DFT results

## CsLaTe2 in R3m, +2.4% uniaxial strain along [11-20]
HSE06 hybrid DFT results
calculated band gap E_g: 2.34 eV

## Be3HgS3Se in P3m1
SevenNet-0+D3(BJ) (machine-learned potential) results
lowest Γ-point phonon frequency excluding acoustic modes (imaginary reported as negative): 36.30 cm⁻¹

## 2H-tungsten disulfide in P63/mmc
BEEF-vdW results
V/N: 19.6 Å^3/atom
measured: volume = 17.68 Å³/atom (diffraction)

## BeMg3OP2 in P4/mmm
HSE06 hybrid DFT results
density: 2.221 g/cm³
average distance from each atom to its closest neighbor: 2.040 Å
a-axis lattice constant: 3.671 Å
c-axis length: 8.871 Å
mean first-shell distance ⟨R⟩ for the P site: 1.955 Å

## Mo3Nb2Ta in Cmmm
r2SCAN+D3(BJ)+SOC results
V/N: 16.4 Å^3/atom

## Mo5NbRh2 in P-4m2
DFT-LDA results
N(E) within ~0.2 eV of E_F: 1.281 states/eV per atom

## GePd2Pt2 in Pm
HSE06 hybrid DFT results
calculated band gap E_g: 0.00 eV

## rock-salt SnSe in Fm-3m, +2.4% uniaxial strain along [110], other dimensions held
DFT-LDA results
E_strain: 4.204 meV per atom
uniaxial stress (+ tensile, − compressive): 2.353 GPa

## H2O2SSc2Se in Pm
DFT (PBEsol) results
lowest Γ-point phonon frequency excluding acoustic modes (imaginary reported as negative): 76.40 cm⁻¹
⟨ε_∞⟩: 5.538
long-wavelength refractive index n_∞ averaged over polarisation directions: 2.353

## As2Ca2CsRb in P4mm
DFT (PBEsol) results
hole eff. mass (directional harmonic avg.): 0.795 mₑ
isotropic shear modulus μ (Hill approximation): 11.06 GPa
VRH Young's modulus: 28.49 GPa
elastic stiffness constant C11: 46.33 GPa
elastic stiffness constant C12: 6.29 GPa

## MgAlGaSnAs4 in I-4, at 3 GPa
r2SCAN+D3(BJ) results
calculated band gap E_g: 1.50 eV

## PF5 in P63/mmc, at 1 GPa
PET-MAD-S 1.6+D3(BJ) (machine-learned potential) results
V/N: 12.0 Å^3/atom

## IrMoV2 in Fm-3m
r2SCAN meta-GGA results
intrinsic resistivity at 300 K: 47.7 μΩ-cm

## GeNNa in P63mc
revTPSS results
V/N: 14.4 Å^3/atom

## CuNb2 in P21/m, lattice parameters set to V2Cu values
DFT (PBEsol) results
lowest Γ-point phonon frequency excluding acoustic modes (imaginary reported as negative): 125.4 cm⁻¹

## Ni3Pb in Pm-3m, lattice parameters set to Pt3Pb values
r2SCAN meta-GGA results
remark: without LO-TO splitting
ω_max(Γ): 110 cm⁻¹

## diamond-structure Pb in Fd-3m
r2SCAN meta-GGA results
V/N: 42.0 Å^3/atom
measured: Pb (Fm-3m): volume = 30.32 Å³/atom (diffraction)

## HfMoNb2 in Immm
r2SCAN meta-GGA results
a-axis lattice constant: 3.289 Å
lattice constant b: 4.721 Å
c-axis length: 9.395 Å
density: 10.48 g/cm³
average distance from each atom to its closest neighbor: 2.768 Å

## hafnium oxide in Pa-3
HSE06 hybrid DFT results
lowest Γ-point phonon frequency excluding acoustic modes (imaginary reported as negative): -135.1 cm⁻¹

## Cu2SnSiP4 in I-4
r2SCAN+D3(BJ) results
N(E) within ~0.2 eV of E_F: 0.474 states/eV per atom

## Al3O6Y in R3, uniaxial strain ∥ [0001]: +2.25%, transverse dimensions constant
HSE06 hybrid DFT results
calculated band gap E_g: 6.90 eV

## LaSeO3F in P-1, -4.5% uniaxial strain along [001], other dimensions held
DFT (PBEsol) results
remark: without LO-TO splitting
ω_max(Γ): 843 cm⁻¹

## Cd3HgSn4S4 in Cm, +2% uniaxial strain along [001]
DFT (PBEsol) results
lowest Γ-point phonon frequency excluding acoustic modes (imaginary reported as negative): 24.39 cm⁻¹

## CuZn2Si in Pmm2
DFT (PBEsol) results
N(E) within ~0.2 eV of E_F: 0.305 states/eV per atom
mean magnitude of the group velocity on the Fermi surface: 9.246 10⁵ m/s
isotropic shear modulus μ (Hill approximation): 9.52 GPa
VRH Young's modulus: 27.60 GPa
orientationally averaged unscreened plasma frequency: 8.283 eV
Voigt-Reuss-Hill Poisson ratio ν_VRH: 0.450